Calculated properties

rutile TiO2 (P42/mnm), at 4.5 GPa by DFT-PBE => theoretical VBM–CBM gap 1.83 eV [expt.: TiO2 (rutile, P42/mnm) at ambient pressure: band gap = 3.0 eV (bulk)]
MoAl2 (Fm-3m) by DFT-r2SCAN (remark: doubtful) => net magnetization 0.57 μB per atom
MnFeTi2O6 (R3), at 3 GPa by DFT-r2SCAN => largest on-site spin moment 3.966 μB
Au3Ag4In5 (Cm), -2.25% biaxial strain in the (010) plane by DFT-r2SCAN => cell length a 9.354 Å, b-axis lattice constant 5.849 Å, cell length c 9.309 Å, volumetric mass density 11.09 g/cm3, mean nearest-neighbor separation 2.788 Å, minimum distance from Au to its nearest neighbors 2.695 Å
Ba2SrHf3O9 (Cmmm), at 20 GPa by PET-MAD-S 1.6 (machine-learned potential) => volume per atom 13.0 A^3/atom
FeCr2Se4 (Fd-3m) by DFT-PBEsol => volume per atom 19.3 A^3/atom
Ta3CN2 (Amm2), -1.5% biaxial strain in the (001) plane by DFT-PBEsol => density of states N(E) averaged over approximately E_F ± 0.2 eV 0.213 states/eV per atom
ordered In0.5Ga0.5P (P3m1), +2.4% biaxial strain in the (0001) plane by GFN1-xTB (tight binding) => frequency of the lowest Γ-point optical mode (negative values denote imaginary frequencies) 56.55 1/cm
TaVCSi (R3m), at 5 GPa by DFT-PBE => volumetric strain -2.496 %
zinc-blende ZnSe (F-43m), +3.6% biaxial strain in the (001) plane, other dimensions held by WC => theoretical E_g^dir 0.946 eV [expt.: unstrained ZnSe (cubic, F-43m): band gap = 2.8 eV]
MgTaNbO6 (P-421m), +1.5% biaxial strain in the (100) plane by SevenNet-l3i5+D3(BJ) (machine-learned potential) => total energy per atom referenced to zero strain 4.031 meV/atom, average in-plane stress (σ_xx + σ_yy)/2 (tensile > 0) 3.720 GPa
SnV2S6, two-dimensional structure, on the lattice of SnPt2S6 by DFT-r2SCAN => net magnetization 0.22 μB per atom
O2-type LiCoO2, -0.75% biaxial strain in the (0001) plane by DFT-PBEsol => strain along the (0001) plane normal 0.407 %
AuCu2 (P-3m1) by DFT (LDA) => density of states N(E) averaged over approximately E_F ± 0.2 eV 0.299 states/eV per atom, average Fermi velocity 10.63 10⁵ m/s
4H-SiC (P63mc), +1.5% biaxial strain in the (0001) plane, other dimensions held by DFT-PBE => frequency of the lowest Γ-point optical mode (negative values denote imaginary frequencies) 190.7 1/cm
Pb2SnTiO6 (Pmm2), +1.6% biaxial strain in the (001) plane by GLLB-SC => theoretical E_g^dir 3.307 eV
MnCo (Pm-3m), +3% biaxial strain in the (111) plane, other dimensions held by SCAN => net magnetization 2.09 μB per atom
K2Ca2AsBi (P4mm) by DFT-PBEsol => CBM effective mass 0.19 m₀
wurtzite GaN by PBEsol0 => theoretical VBM–CBM gap 3.68 eV [expt.: band gap = 3.39 eV (2H, direct)]
Pb3Ge13 (P3m1), at 1 GPa by DFT-PBE => cell length a 4.199 Å, cell length c 28.01 Å, volumetric mass density 6.081 g/cm3, mean nearest-neighbor separation 2.535 Å, minimum distance from Ge to its nearest neighbors 2.462 Å, longest Ge bond length in the first coordination shell 2.782 Å
ordered Ta0.5Nb0.5N (P-6m2), P-6m2 order with 25% unlike pairs by DFT-PBE => volume per atom 10.9 A^3/atom
rock-salt HfN by DFT (LDA) => volume per atom 11.1 A^3/atom [expt.: volume = 11.53 Å³/atom (diffraction)]
Na3Cl2Br (P-6m2), +3% biaxial strain in the (0001) plane by GW (G₀W₀@PBE) => theoretical VBM–CBM gap 6.53 eV
TiHfS4 (P-3m1) by DFT-PBE (remark: doubtful: it includes the strain energy of another functional's geometry) => heat of formation -1.40 eV per atom